First-principles data

Within revPBE, orthorhombic Rb2AgVS4 [Fddd] is found to have an energy of formation of -1.0 eV per atom. V5Ge3 [I4/mcm] was studied in DFT (PBEsol), where its lattice constant a equals 9.470 Å and its lattice constant c equals 4.781 Å. Measurements on it find a = 9.55, c = 4.83 Å (W5Si3 type). Within LC-ωPBE, B1 SrO (structure relaxed at the r²SCAN level) is found to have a theoretical least direct gap of 10.35 eV. In experiments on it, the smallest direct gap is 5.79 eV (at X, at an unstated temperature, by optical measurements, on a single crystal). cubic Sr(NO3)2 [Pa-3] was studied in revTPSS, where its bulk modulus equals 30 GPa. In experiments on Sr(NO3)2 (Pa-3), the bulk modulus is 33.7 GPa (at 293 K). hexagonal CeNi2Al3 [P6/mmm] was studied in DFT (r2SCAN), where its spin moment of Ce equals 0.67 μB. Within PBE+D3, Mn2SiO4 [Pnma] (remark: D3 may have made this false) is found to have an energy of formation of -2.0 eV per atom. In experiments on Mn2SiO4 (Pnma), the formation enthalpy is -1730.5 kJ/mol (298 K). pyrite-type NiSe2 was studied in r2SCANh, where its theoretical band gap equals 1.6 eV. Within hybrid DFT (HSE06), defect chalcopyrite ZnGa2Se4 [I-4] is found to have a theoretical least direct gap of 2.46 eV. In the lab, it shows a band gap of 2.2 eV (defect chalcopyrite, 298 K, approximate). cubic Nb [Im-3m] was studied in PET-OMAD, Reuss's bound at 300 K, on a structure that the potential relaxed and DFT didn't, where its bulk modulus equals 145 GPa. As measured, it has a bulk modulus of 170.3 GPa (bcc). Ni3(BO3)2 kotoite was studied in HSE06+D3 (remark: D3 may have made this false; of the electrons alone, at long wavelengths), where its refractive index equals 1.90 and its birefringence equals 0.0577. orthorhombic Sr2SnS3F2 [Pnma] was studied in DFT (r2SCAN), where its energy of formation equals -2.4 eV per atom. Within vdW-DF-cx, cubic perovskite KMnF3 (remark: in its own antiferromagnetic order) is found to have a net moment of 0.0 μB per atom. Within revTPSS, 3C-SiC [F-43m] is found to have a TO phonon at Γ of 785 cm⁻¹. In the lab, it shows a zone-centre TO phonon of 793 cm⁻¹ (3C (zincblende), inelastic X-ray scattering). tetragonal MnSn2 [I4/mcm] was studied in r2SCAN+rVV10, corrected for spin-orbit coupling, where its energy of formation equals 0.0 eV per atom. When it is measured, the formation enthalpy is -27.4 kJ/mol, or -0.0947 eV/atom (tetragonal, 298 K). Li(H2SeO3)(HSeO3) [Pc] was studied in DFT (PBEsol), where its volume equals 11 Å³ per atom. When Li(H2SeO3)(HSeO3) (Pc) is measured, the volume is 10.82 Å³/atom (diffraction). Within revPBE, C14 TiCr2 is found to have a spin moment of Ti of 0.00 μB and a spin moment of Cr of 0.00 μB. Within CAM-B3LYP, tetragonal BaCuSeF [P4/nmm] (structure relaxed at the r²SCAN level) is found to have a theoretical band gap of 5.3 eV. As measured, it has a band gap of 3.0 eV (P4/nmm, 298 K, bulk, undoped). Within HISS, olivine-type Mg2GeSe4 (structure relaxed at the r²SCAN level) is found to have a theoretical least direct gap of 2.93 eV. When it is measured, the band gap is 2.02 eV (orthorhombic, single crystal). Within r2SCAN0, Gd3Ga5O12 garnet (remark: in its own antiferromagnetic order) is found to have a net moment of 0.0 μB per atom. Zr2SnC MAX phase was studied in DFT (r2SCAN), where its elastic constant C33 equals 253 GPa, its elastic constant C44 equals 96.5 GPa and its elastic constant C66 equals 85.4 GPa. CaC2-type LuC2 was studied in hybrid DFT (HSE06), where its energy of formation equals -0.2 eV per atom. When LuC2 (I4/mmm) is measured, the formation enthalpy is -117 kJ/mol (298 K). Within HSE06+D3, grossular (Ca3Al2Si3O12) is found to have an electronic permittivity of 2.98. Within PBE+D3, cubic GaN is found to have a TO phonon at Γ of 533 cm⁻¹. Measurements on it find a zone-centre TO phonon of 553 cm⁻¹ (β). Within revPBE+D3, monoclinic SrAl2O4 [P21] is found to have a lattice constant a of 5.192 Å, a lattice constant b of 8.826 Å, a lattice constant c of 8.429 Å and a cell angle β of 93.59 degrees. In experiments on it, a = 8.444, b = 8.822, c = 5.16 Å (298 K, powder diffraction, on the paper's own axes). rock-salt CoO [Fm-3m] was studied in r2SCAN+U, at 300 K with vibrations, where its volume equals 10 Å³ per atom. Experimentally, it has a volume of 9.71 Å³/atom (diffraction). tetragonal LaC2 [I4/mmm] was studied in hybrid DFT (HSE06), where its energy of formation equals -0.2 eV per atom. In experiments on LaC2 (I4/mmm), the formation enthalpy is -0.246 eV/atom (298 K). Within HSEsol, cubic Y3Ga5O12 [Ia-3d] (remark: of the electrons alone, at long wavelengths) is found to have a refractive index of 1.92 and a birefringence of 0.000. Experimentally, Y3Ga5O12 (Ia-3d) has a refractive index of 1.93 (single crystal, at 633 nm). trigonal TiBr2 [P-3m1] was studied in SCAN, where its volume equals 27 Å³ per atom. monoclinic Eu2W3O12 [C2/c] (structure relaxed at the r²SCAN level) was studied in r2SCAN with independent particles and r2SCAN's gap (remark: at long wavelengths), where its refractive index equals 2.29 and its birefringence equals 0.143. C15 TmPt2 was studied in r2SCAN+D3, where its lattice constant a equals 7.550 Å. Experimentally, it has a = 7.556 Å (MgCu2 type (C15)). NaCl-type CsF (structure relaxed at the r²SCAN level) was studied in QSGW with the vertex, where its theoretical band gap equals 10.0 eV. In the lab, it shows a band gap of 9.9 eV (rocksalt). orthorhombic AgIO3 [Pca21] was studied in optB88-vdW, where its volume equals 16 Å³ per atom. Experiment gives AgIO3 (Pca21) a volume of 15.94 Å³/atom (diffraction).